First-principles data

When MgZnSSe (P3m1) is calculated with hybrid DFT (HSE06), the calculated E_gap is 2.97 eV. We ran WC on Ag5Pb2O6 (P-31m) ((11-20) in-plane biaxial strain of -1.5%, no out-of-plane cell relaxation) and found that its calculated E_gap is 0.00 eV. In the lab, unstrained Ag5Pb2O6 (P-31m) shows a band gap of 0 eV (a metal, no gap). We ran PBE+D3 on PbSiS4 (I-4) (at 6 GPa) and found that its calculated E_gap is 0.18 eV. We ran PBEsol0 on Cs2GeCl3I3 (R3m) and found that its calculated E_gap is 1.77 eV.